Calculated properties

Compound & Case & Method & Calculated Eg (direct) [eV] & experiment \\
\hline
α-MoO3 & sheet, layer count 2 & GLLB-SC & 4.047 & MoO3 (orthorhombic alpha-MoO3, Pnma): smallest direct gap = 3.2 eV (nanostructure, diffuse reflectance spectroscopy) \\